First-principles data

| compound | space group | system | functional | remark | average volume per atom [Å^3/atom] | observed |
|---|---|---|---|---|---|---|
| PbCa3S4 | Cmmm | - | r2SCAN meta-GGA | - | 24.2 | - |
| Sn₂WS₅Se | Cm, No. 8 | - | rev-vdW-DF2 | - | 22.5 | - |
| Hf6NiBi2 | P-62m | - | HSE06 hybrid DFT | - | 21.4 | - |
| ordered WS₁.₅Se₀.₅ | R3m, No. 160 | R3m chemical order, 5% hetero-pairs | rVV10 | - | 19.2 | - |
| Fe2Ni | Immm | +2% biaxial strain in the (010) plane | r2SCAN meta-GGA | doubtful: it relaxed to a cell whose proportions differ from the given one's by over 8% | 11.6 | - |
| C₃BrN | P2₁/m, No. 11 | P = 2 GPa | PBEsol+D3 | - | 15.3 | - |
| D019 Co₃W | P6₃/mmc, No. 194 | (0001) in-plane biaxial strain of +2.4% | HSE06 hybrid DFT | doubtful | 12.0 | unstrained Co3W (P63/mmc): volume 11.69 Å³/atom (diffraction) |
| Hf3Pt2NiAl3 | P-62m | +0.8% uniaxial strain along [0001] | PET-OMAD-S (machine-learned potential) | - | 16.6 | - |
| Ru₃IrZr₂ | R-3m, No. 166 | (0001) in-plane biaxial strain of +1.5% | PET-OMAD-S (machine-learned potential) | - | 16.4 | - |
| MoRh8 | I4/mmm | - | DFT (PBEsol) | - | 13.8 | - |
| SnPtLi | F-43m, No. 216 | - | MACE-MPA-0 (machine-learned potential) | - | 20.3 | - |
| Ag₂Au₆Mn | C2/m, No. 12 | (100) in-plane biaxial strain of -1.2% | r2SCAN meta-GGA | - | 17.1 | - |
| Ru₂B₃ | P6₃/mmc, No. 194 | (11-20) in-plane biaxial strain of +2% | DFT (PBEsol) | - | 9.5 | unstrained Ru2B3 (P63/mmc): volume 9.36 Å³/atom (diffraction) |
| Pt₅W | P4/mmm, No. 123 | P = 5 GPa | MACE-MPA-0 (machine-learned potential) | - | 15.4 | - |
| Au2Ag6Bi | Immm | at 3 GPa | HSE06 hybrid DFT | - | 18.5 | - |
| PdRbCsGe₂ | P-6m2, No. 187 | - | HISS+SOC | - | 45.3 | - |
| Sr₂Pd₄As₃Bi | P-4m2, No. 115 | - | r2SCAN meta-GGA | - | 21.3 | - |
| PdNi₃PtZr | Cc, No. 9 | - | EAM (force field) | - | 13.8 | - |
| C6H5NTe3 | P21/m | at 1 GPa | rVV10 | - | 14.2 | - |
| ZrCrSi4C6 | Pmm2 | -1% uniaxial strain along [001] | DFT (PBEsol) | - | 11.2 | - |
| LiK₂Rb₃Sb₂ | R-3m, No. 166 | - | DFT (PBEsol) | - | 38.6 | - |
| CoRhCaP₂ | I-4m2, No. 119 | P = 12 GPa | PET-OMat-S (machine-learned potential) | - | 13.9 | - |
| Mo₇Ti | Cmmm, No. 65 | (100) in-plane biaxial strain of -1% | SevenNet-l3i5 (machine-learned potential) | - | 15.8 | - |
| HfAg₂Se₃ | C2/m, No. 12 | P = 2 GPa | DFT (PBEsol) | - | 21.7 | - |